Calculated properties

At the r2SCAN-L level, ZrRh2Cu (Fm-3m) shows a volume of 15.3 Å³/atom.
At the HSE06 level, ZrTa2C (Cmmm) (biaxial ε_∥ = -1%, (001) plane) shows a density of states within about 0.2 eV of the Fermi level of 0.448 states/eV per atom, a mean Fermi velocity of 4.598 10⁵ m/s, an energy relative to the unstrained cell of 4.807 meV/atom and a mean in-plane stress, positive in tension of -4.865 GPa.
At the PBEsol level, Mo3W5 (Pmm2) shows a phonon-limited resistivity at 300 K of 16.5 μΩ cm.
According to r2SCAN+SOC, ScZrZnCd (I4/mmm) has a density of states within about 0.2 eV of the Fermi level of 0.870 states/eV per atom.
At the HSE06 level, Nb5Mo3 (P4/mmm) shows a bulk modulus of 215 GPa.
According to r2SCAN+D3(BJ)-ATM, Ruddlesden-Popper strontium orthotitanate (I4/mmm) (under +2.4% shear between [110] and [001]) has a calculated band gap of 2.43 eV. In experiments on unstrained Sr2TiO4 (I4/mmm), the band gap is 3.52 eV (powder, 295 K, diffuse reflectance).
According to r2SCAN+rVV10, PtO2F2 (P-1) has a density of 7.052 g/cm³, a mean distance to the nearest neighbour of 1.726 Å, a lattice constant a of 4.680 Å, a lattice constant b of 5.503 Å, a lattice constant c of 5.632 Å and a mean distance from the Pt site to its 6 nearest neighbours of 2.032 Å.
According to DSH+SOC, HZO (Pc) (+1% equibiaxial strain in (001), other strain components zero) has a calculated band gap of 6.51 eV.
At the r²SCAN level, SrCaCl4 (Cmmm) shows a mean electronic relative permittivity of 2.550 and a long-wavelength refractive index (mean over directions) of 1.597.
According to BEEF-vdW, BaCaAg2As2 (P-3m1) has an elastic constant C44 of 24.15 GPa, a Poisson's ratio (Hill average) of 0.255, a longitudinal speed of sound in a polycrystal of 3.724 km/s, a transverse speed of sound in a polycrystal of 2.135 km/s and an elastic Debye temperature of 238.4 K.
According to HSE06, Zr7In (Fm-3m) (remark: doubtful: it includes the strain energy of another functional's geometry) has an energy of formation of -0.04 eV/atom.
At the revTPSS level, RbBrF2 (P63/mmc) (biaxial ε_∥ = +1%, (0001) plane) shows a volume of 28.4 Å³/atom.